Calculated properties

C6H18SSi2 in C2/c, no. 15 was studied in r²SCAN+rVV10, where its atomic volume equals 9.8 A^3/atom. In experiments on it, the volume is 10.43 Å³/atom (100 K, diffraction).